DFT results

Crystal & Symmetry & Case & Functional & Remark & Result & lab value \\
\hline
L12 Ir$_{3}$Zr & Pm$\bar{3}$m, No. 221 & - & DFT-r2SCAN & - & lattice constant a 3.9556 Å & a = 3.94 Å (diffraction) \\
amorphous Si3N4 with 4.3 NH2 and 4.3 NH per nm² & - & reaction N-H* + Hf(NO3)4 → N-Hf(NO3)3* + HNO3, 1.16 nm² cell, gas at 10 Pa & transition-state theory on ωB97M-V//r²SCAN+rVV10 & not checked against measurements; its edge-sharing tetrahedra may be unusually reactive; one patch of a glass that a learned potential made; the slab has a lower form & Arrhenius activation energy of desorption of the gaseous product (250 °C) 0.45 eV; log10 of the rate constant of desorption of the gaseous product in s⁻¹ (250 °C) 12.6 & - \\
low quartz (silicon(IV) oxide) & - & point defect N$_{\mathrm{i}}$, total magnetization (μB): 0 for q = +1, 1 for q = 0 & HISS & - & mass-weighted displacement ΔQ between the charge states (+1/0) 1.85 amu^½ Å; largest displacement of an atom between the charge states (+1/0) 0.19 Å & - \\
CH$_{4}$(ads) on Ru(0001) & - & - & detailed balance with unit sticking on r²SCAN+rVV10//rev-vdW-DF2 & the same calculation in rev-vdW-DF2 missed its lab check on binding energies & log10 of the desorption rate constant in s⁻¹ (200 °C) 10.8; log10 of the desorption rate constant in s⁻¹ (300 °C) 10.9; log10 of the desorption rate constant in s⁻¹ (400 °C) 11.0 & - \\
the reaction BF* → B* + F* on Ir(111) & - & - & harmonic transition-state theory on rev-vdW-DF2 & this method missed its lab check on barriers & log10 of the forward rate constant in s⁻¹ (200 °C) -15.4; log10 of the forward rate constant in s⁻¹ (300 °C) -10.5; log10 of the forward rate constant in s⁻¹ (400 °C) -7.0; log10 of the backward rate constant in s⁻¹ (300 °C, per site at unit coverages) 8.2 & - \\
CuCl$_{2}$ in its bulk form & C2/m & etch reaction CuCl2(s) + 2 Hacac(g) → Cu(acac)2(g) + 2 HCl(g) & HSE06-D3(BJ)//r²SCAN+rVV10 & only r2SCAN+rVV10 has a lab check's verdict & overall reaction energy per atom removed 1.75 eV & - \\
ordered Si$_{0.5}$Ge$_{0.5}$ & F$\bar{4}$3m, No. 216 & recoiling Ge atom, 144-atom simulation box at 0 K, one trajectory at recoil energy 27.1 eV, 4 bonded Si neighbours, knock-on direction tilted approx. 3° from [110] and 33° from the direction towards one of them, Ge atom 3.9 Å forward along the recoil axis and 0.2 Å off it & r²SCAN molecular dynamics & - & potential energy over the perfect crystal's (at 58.26 fs) 14.45 eV; potential energy over the perfect crystal's (at 88.98 fs) 17.27 eV; potential energy over the perfect crystal's (at 132.22 fs) 20.13 eV & - \\
a free-standing (001) film of 6 cation layers cut from α-PbO2-type (Pbcn) SnO2 & - & indexed on a 4.7 × 5.7 × 5.2 Å cell, bare & r²SCAN+rVV10 & not checked against measurements & mean cation Bader charge in cation layer 1 (counted from the surface, mean of both faces) 2.47 e; mean cation Bader charge in cation layer 2 (counted from the surface, mean of both faces) 2.59 e; mean cation Bader charge in cation layer 3 (counted from the surface, mean of both faces) 2.59 e & - \\
single-atom Nb on a suspended graphene monolayer with a 21.8° misorientation tilt grain boundary built from pentagons and heptagons & - & - & rev-vdW-DF2 on r²SCAN+rVV10 geometries & the same calculation in r2SCAN+rVV10 missed its lab check & binding energy (at its deepest site, against the free atom, positive if bound) 2.55 eV; energy relative to the free atom (at the transition state for passing through) 1.37 eV; energy relative to an adatom on the pristine sheet (at its deepest site) -1.09 eV; energy relative to an adatom on the pristine sheet (at the transition state for passing through) 2.84 eV & - \\
dissociation step *Ti(NH$_{2}$)(HI)I → *Ti(NH$_{2}$)I + *HI on the (100) facet of TiN terminated by both N and Ti & - & - & optB88-vdW//rev-vdW-DF2 & this method puts whole depositions too far uphill & reaction energy (each species adsorbed separately) 0.21 eV & - \\
elementary step AlH(CH3)2I* + TiI3* → Ti(CH3)I3* + AlH(CH3)I* on the Al-terminated (110) surface of γ-TiAl & - & - & harmonic transition-state theory on RPBE//rev-vdW-DF2 & may include the slab's own magnetism; only an estimate, as no saddle converged & log10 of the backward rate constant in s⁻¹ (300 °C, per site at unit coverages) 7.0 & - \\
the gas-phase reaction CH2CHOH → CH2CO + H2 & - & - & PBE0-D3(BJ) & not checked against measurements & reaction enthalpy at 298 K 82.1 kJ/mol; reaction entropy at 298 K and 1 bar 116 J/(mol K) & - \\